First-principles data

Compound & Symmetry & lab value & Functional & Remark & Result \\
\hline
VPt6In & P4/mmm & - & r2SCAN & - & Fermi-level density of states 0.64 per eV per atom \\
Nb2MoB2 & P4/mbm & - & r2SCAN & - & real part of the relative permittivity at 633 nm 5.5; imaginary part of the dielectric constant at a wavelength of 633 nm 24 \\
K2Au(HF2)F4 & P-1 & - & r2SCAN & - & m*$_{h}$ (5° off [011]) 2.7 mₑ; effective mass of holes at 6° to the bc-plane normal 18 mₑ \\
Ca$_{2}$Mn$_{2}$P$_{2}$N & C2/m & - & r2SCAN & - & nearest-neighbour bond length d(Mn–N) 1.87 Å; nearest-neighbour bond length d(Mn–P) 2.34 Å; nearest-neighbour bond length d(Ca–N) 2.55 Å \\
CuAg$_{2}$Zn & Imm2 & - & r2SCAN & - & Drude plasma frequency 7.94 eV; root-mean-square Fermi velocity 11.7 ×10⁵ m/s; ρ$_{0}$ × λ 9.58 ×10⁻¹⁶ Ω m²; min. plasma freq. 7.53 eV; maximum plasma frequency 8.46 eV; ρ$_{0λ}$ along the best axis 8.38 ×10⁻¹⁶ Ω m² \\
C$_{12}$H$_{40}$As$_{2}$Mn$_{3}$N$_{8}$S$_{8}$ & P$\bar{1}$ & - & r2SCAN+rVV10 shifted to the HSE06 gap & - & n (λ = 589 nm, E at 34° to b) 1.88; RI at 589 nm (52° from the c axis) 1.92; refractive index at 589 nm for light polarized at 34° to a 1.95 \\
Pd$_{8}$Ge$_{2}$As & C2/m & - & r2SCAN & - & Fermi-level density of states 0.32 per eV per atom \\
ZrVO$_{4}$ & P2/c & - & r2SCAN+U & - & modulus of elasticity in shear 99.6 GPa; Young modulus 262 GPa; ν 0.31; D$_{calc}$ 5.48 g/cm^3; bulk modulus 231 GPa; universal elastic anisotropy index 0.24 \\
Ba2Pt3AgGe4 & P-4m2 & - & r2SCAN & metallic, and in good metals electrons carry most of the heat & Pugh's ratio B/G 2.60; longitudinal wave velocity 3.78 km s⁻¹; v$_{t}$ 1.91 km s⁻¹; Debye-averaged speed of sound 2.14 km s⁻¹; θ$_{Debye}$ 230 K; glass limit of κ$_{lat}$ 0.55 W/(m·K) \\
BaCoN$_{3}$ & C2/m & - & HSE06 & - & computed energy gap 2.0 eV \\
silicon monotelluride & Cm & - & r2SCAN+rVV10 & - & V/N 31 A^3/atom \\
KLi2Cu3As2 & R-3m & - & r2SCAN shifted to the HSE06 gap & - & n$_{∞}$ 3.47; electronic dielectric constant 12.1; refractive index at a wavelength of 589 nm 3.31; Δn(λ → ∞) 0.668; optical birefringence at 589 nm 0.332; optical absorption edge at 1 μm⁻¹ (direct transitions only) 0.89 eV \\
LiPbAuSe$_{2}$ & P2/c & - & r2SCAN+rVV10 & - & 6s orbital population per Pb atom (occupied states) 2.0; mean energy of the filled lead 6s states measured from the valence band edge -7.70 eV; 6p orbital population per Pb atom (occupied states) 1.6; 5d orbital population per Au atom (occupied states) 9.6; mean energy of the filled gold 5d states measured from the valence band edge -4.00 eV; 4p orbital population per Se atom (occupied states) 4.7 \\
wulfenite (lead(II) molybdate) & I4$_{1}$/a & - & r2SCAN shifted to the HSE06 gap & - & optical absorption edge at 1 μm⁻¹ (direct transitions only) 3.89 eV; computed absorption edge offset above E$_{g}$ 0.14 eV; optical absorption edge at 10 μm⁻¹ (direct transitions only) 3.90 eV; direct-transition absorption coefficient α(589 nm) 0.00 per μm; maximum theoretical PV efficiency for a 0.5-micrometer-thick absorber (direct absorption only) 0.1 % \\
C2H6AlCl3Te & Pbcm & - & HSE06 & - & computed minimum direct energy gap 5.06 eV; computed energy gap including spin-orbit interaction 4.95 eV; computed minimum direct band gap with spin-orbit coupling 5.05 eV \\
plutonium & P6$_{3}$/mmc & - & r2SCAN & - & bare Drude plasma energy 2.19 eV; smallest principal value of unscreened ħω_p 1.87 eV; lowest-energy plasmon 11.97 eV; −Re(ε)/Im(ε) at a wavelength of 633 nm 0.37; opaque-surface solar absorptance α$_{sol}$ 30 %; T$_{vis}$ of a 10 nm film 14 % \\
CaNi$_{7}$O$_{12}$ & Im$\bar{3}$ & - & r2SCAN+U & - & D$_{calc}$ 5.81 g/cm^3 \\
Ti5Ta2Mo5 & C2/m & - & r2SCAN & - & volume-normalised absorption cross-section of a small spherical particle in water over 400–700 nm 12 μm²/μm³; volume-normalised absorption cross-section of a small spherical particle in water over 700–1350 nm 4.0 μm²/μm³ \\
SrScTiPt$_{2}$ & I$\bar{4}$m2 & - & r2SCAN & - & modulus of elasticity in shear 31.3 GPa; Young modulus 84.6 GPa; ν 0.35; D$_{calc}$ 8.57 g/cm^3; bulk modulus 94.9 GPa; universal elastic anisotropy index 0.09 \\
double perovskite barium nickel tungstate & - & band gap = 3.2 eV (powder, UV-visible diffuse reflectance) & r2SCAN+U & - & computed minimum direct energy gap 3.70 eV; computed energy gap including spin-orbit interaction 3.57 eV \\
NiCu & Pmmn & - & r2SCAN & - & Drude plasma frequency 5.60 eV; root-mean-square Fermi velocity 3.80 ×10⁵ m/s; ρ$_{0}$ × λ 7.85 ×10⁻¹⁶ Ω m²; min. plasma freq. 5.18 eV; maximum plasma frequency 6.10 eV; ρ$_{0λ}$ along the best axis 6.46 ×10⁻¹⁶ Ω m² \\
Ag$_{5}$In$_{2}$Sn$_{2}$ & P$\bar{1}$ & - & r2SCAN & - & principal EFG component V$_{zz}$ at the In site -1.72 ×10²¹ V/m²; asymmetry parameter of the electric field gradient at In 0.72; unsigned quadrupole coupling constant (QCC) of In 32.2 MHz; highest In NQR frequency 5.13 MHz; principal EFG component V$_{zz}$ at the Sn site -8.44 ×10²¹ V/m²; asymmetry parameter of the electric field gradient at Sn 0.12 \\
BaSrMgSi$_{2}$O$_{7}$ & P2$_{1}$ & - & r2SCAN & - & stiffness matrix element C$_{46}$ 0.5 GPa \\
Ni$_{8}$Sn & I4/mmm & - & r2SCAN & - & bulk modulus B 196 GPa \\